Calculated properties

1T-CrTe2 (P-3m1); revPBE; mean atomic volume 39.3 Å3/atom
half-Heusler HfCoSb (F-43m); revPBE+D3; mean atomic volume 17.9 Å3/atom
otavite (CdCO3); MS2; mean atomic volume 11.5 Å3/atom [expt.: volume 11.39 Å³/atom (diffraction)]
cubic CsPbCl3 (Pm-3m); PBE+D3; mean atomic volume 36.4 Å3/atom [expt.: volume 35.22 Å³/atom (diffraction)]
yellow-phase CsSnI3 (Pnma); optB88-vdW; mean atomic volume 44.0 Å3/atom [expt.: volume 43.59 Å³/atom (300 K, diffraction)]
Cs2HfF6 (P-3m1); vdW-DF-cx; mean atomic volume 19.7 Å3/atom [expt.: volume 19.65 Å³/atom (diffraction)]
ErPt2 Laves phase; optB86b-vdW; mean atomic volume 18.3 Å3/atom [expt.: volume 18.11 Å³/atom (diffraction)]
Cs2Cd3Te4 (Ibam); MS2; mean atomic volume 38.5 Å3/atom [expt.: volume 37.08 Å³/atom (diffraction)]